We ran DFT-PBEsol on the point defect N_C (site 5 of 8) in C8Si7Sn (Cm) (12.5% N substitution) and found that its calculated maximum gap around the Fermi energy is 1.101 eV and its calculated gap between the highest occupied and lowest unoccupied levels is 0.000 eV.

When the point defect Te_As in CuPt-ordered AsGa2P (R3m) (14.3% Te substitution) is calculated with PBE+D3, the calculated maximum gap around the Fermi energy is 0.688 eV and the calculated gap between the highest occupied and lowest unoccupied levels is 0.000 eV. When undoped AsGa2P (alloy, F-43m) is measured, the band gap is 2.0 eV (300 K).

When tetragonal perovskite barium titanate is calculated with DFT-r2SCAN, the calculated maximum gap around the Fermi energy is 2.259 eV and the calculated gap between the highest occupied and lowest unoccupied levels is 2.259 eV. When BaTiO3 (P4mm) is measured, the band gap is 3.1 eV (single crystal).

We ran HSE06@PBE on a neutral N interstitial in Ge2SiN4 (Cc) (28-atom cell) (remark: doubtful) and found that its calculated maximum gap around the Fermi energy is 1.501 eV.

We ran HSE06@PBE on Cd substituting for Zn (site 3 of 6) in ZnS (Cm) (1 in 18) and found that its calculated maximum gap around the Fermi energy is 3.048 eV and its calculated gap between the highest occupied and lowest unoccupied levels is 3.048 eV. When undoped ZnS (phase not stated) is measured, the band gap is 3.68 eV (bulk, approximate value).

When alpha-SnSe (Pnma) is calculated with rVV10, the calculated maximum gap around the Fermi energy is 0.597 eV and the calculated gap between the highest occupied and lowest unoccupied levels is 0.597 eV. Experiment gives it a band gap of 0.99 eV (orthorhombic (GeS-type, Pnma), single crystal, 20 K, x-polarised optical absorption).

We ran HSE06@PBE on the neutral point defect Ge_Sn (site 1 of 2) in GeO8SiSn2 (Pmmm) (24 atoms/cell) and found that its calculated maximum gap around the Fermi energy is 2.519 eV and its calculated gap between the highest occupied and lowest unoccupied levels is 2.519 eV.

When α-quartz silica is calculated with LAK, the calculated maximum gap around the Fermi energy is 6.572 eV and the calculated gap between the highest occupied and lowest unoccupied levels is 6.572 eV. As measured, SiO2 (P3221) has a band gap of 9.0 eV (quartz, approximate).

We ran DFT-PBEsol on the neutral point defect Vac_Ti (site 2 of 2) in HfO8Ti3 (Cmmm) (24 atoms/cell) (remark: doubtful: the moment doesn't fit the electron count, so bands are partly filled on this k-mesh) and found that its calculated maximum gap around the Fermi energy is 2.079 eV and its calculated gap between the highest occupied and lowest unoccupied levels is 0.000 eV.

We ran rSCAN on the neutral point defect Sn_Al in AlHN2Sn (P-6m2) (30 atoms/cell) and found that its calculated maximum gap around the Fermi energy is 0.320 eV and its calculated gap between the highest occupied and lowest unoccupied levels is 0.000 eV.

We ran DFT-HSE06 on Ga2In2Se3Te (P3m1) and found that its calculated maximum gap around the Fermi energy is 1.004 eV and its calculated gap between the highest occupied and lowest unoccupied levels is 1.004 eV.

When CdMgO4Zn2 (Amm2) is calculated with HSE06@PBE, the calculated maximum gap around the Fermi energy is 2.275 eV and the calculated gap between the highest occupied and lowest unoccupied levels is 2.275 eV.

We ran WC on a neutral Al vacancy (site 3 of 3) in InGa2Al3N6 (Cm) (36-atom cell) and found that its calculated maximum gap around the Fermi energy is 1.325 eV and its calculated gap between the highest occupied and lowest unoccupied levels is 0.079 eV.

When the neutral point defect Vac_Ge in GeO6Si2 (C2) (36 atoms/cell) is calculated with HSE06@PBE, the calculated maximum gap around the Fermi energy is 3.510 eV, the calculated gap between the highest occupied and lowest unoccupied levels is 1.032 eV, the net magnetic moment of the simulation cell (spin only) is 4 Bohr magnetons and the largest single-site spin moment (m_max) is 0.536 Bohr magnetons.

When the neutral point defect Sc_In (site 2 of 2) in InN2Sc (P2/m) (24 atoms/cell) is calculated with DFT-r2SCAN, the calculated maximum gap around the Fermi energy is 1.686 eV and the calculated gap between the highest occupied and lowest unoccupied levels is 1.686 eV.

We ran PBE+D4 on the neutral point defect Vac_Te in Cd2SeTe (P3m1) (36 atoms/cell) and found that its calculated maximum gap around the Fermi energy is 0.626 eV and its calculated gap between the highest occupied and lowest unoccupied levels is 0.626 eV.

We ran PBE0@PBE on the point defect S_Se in trigonal selenium (1-in-27 replacement) and found that its calculated maximum gap around the Fermi energy is 2.348 eV and its calculated gap between the highest occupied and lowest unoccupied levels is 2.348 eV. In experiments on undoped Se (P3121), the band gap is 1.8 eV (298 K).

We ran r2SCAN0 on the point defect F_O in lithium chromium oxide (C2/m) (1-in-16 replacement) and found that its calculated maximum gap around the Fermi energy is 2.471 eV, its calculated gap between the highest occupied and lowest unoccupied levels is 1.820 eV, its net magnetic moment of the simulation cell (spin only) is 1 Bohr magnetons and its largest single-site spin moment (m_max) is 2.748 Bohr magnetons.

When lithium calcium silicate (I-42m) is calculated with r2SCAN+SOC, the calculated maximum gap around the Fermi energy is 6.215 eV and the calculated gap between the highest occupied and lowest unoccupied levels is 6.215 eV.

We ran DFT-PBEsol on the point defect Be_Al (site 3 of 3) in Al5As4P (I-4m2) (1-in-25 replacement) and found that its calculated maximum gap around the Fermi energy is 1.247 eV and its calculated gap between the highest occupied and lowest unoccupied levels is 0.000 eV.

When Ga substituting for Al in wurtzite AlN (P63mc) (1 in 18) is calculated with PBE0@PBE, the calculated maximum gap around the Fermi energy is 6.030 eV and the calculated gap between the highest occupied and lowest unoccupied levels is 6.030 eV. Experimentally, undoped AlN (P63mc) has a band gap of 6.28 eV.

We ran revPBE on the neutral point defect Vac_Rb in CsH2Rb (R-3m) (28 atoms/cell) and found that its calculated maximum gap around the Fermi energy is 2.903 eV and its calculated gap between the highest occupied and lowest unoccupied levels is 0.000 eV.

When the neutral point defect H_i in kotoite (B2Mg3O6) (44 atoms/cell) is calculated with mBJ (remark: doubtful), the calculated maximum gap around the Fermi energy is 3.788 eV.

When the point defect P_As in AsBeLi (P4/nmm) (1-in-8 replacement) is calculated with DFT-HSE06, the calculated maximum gap around the Fermi energy is 1.656 eV and the calculated gap between the highest occupied and lowest unoccupied levels is 1.656 eV.